* ordered LiTa0.5Nb0.5O3 (space group Pmm2): SevenNet-l3i5 (machine-learned potential) volume per atom 13 Å³ per atom
* Pb4SnSeTe4 (space group Imm2), -1.2% [001] uniaxial strain: GFN1-xTB (tight binding) volume per atom 28 Å³ per atom
* MgPd3 (space group Cmmm), -3.6% [001] uniaxial strain: MACE-MPA-0 (machine-learned potential) volume per atom 16 Å³ per atom
* Mg2SnGeO6 (space group R3), +1% biaxial strain in the (0001) plane: rigid-ion Morse (force field) volume per atom 11 Å³ per atom
* sodium lanthanum titanate (space group I-42m), -0.75% [001] uniaxial strain: PBE volume per atom 12 Å³ per atom
* ordered Cd0.5Hg0.5Te (space group P3m1), -2% isotropic strain within the (0001) plane: TPSS volume per atom 36 Å³ per atom
* cubic CsPbBr3 (space group Pm-3m), at 0.5 GPa: PBE+D3 volume per atom 41 Å³ per atom; vs experimental value: CsPbBr3 (Pm-3m) at ambient pressure: volume = 40.45 Å³/atom (diffraction)
* TiNb7N8 (space group Pmmm): MACE-MPA-0 (machine-learned potential) volume per atom 11 Å³ per atom
* Hf3SiO8 (space group I-42m): SevenNet-0 (machine-learned potential) volume per atom 11 Å³ per atom
* CoNi2Si6 (space group Immm), +1.5% uniaxial strain along [100]: MACE-MPA-0 (machine-learned potential) volume per atom 13 Å³ per atom
* In7GaWSe7 (space group P3m1): rev-vdW-DF2 volume per atom 28 Å³ per atom
* Mg4TeSe3 (space group P-43m): PBEsol+D3 volume per atom 28 Å³ per atom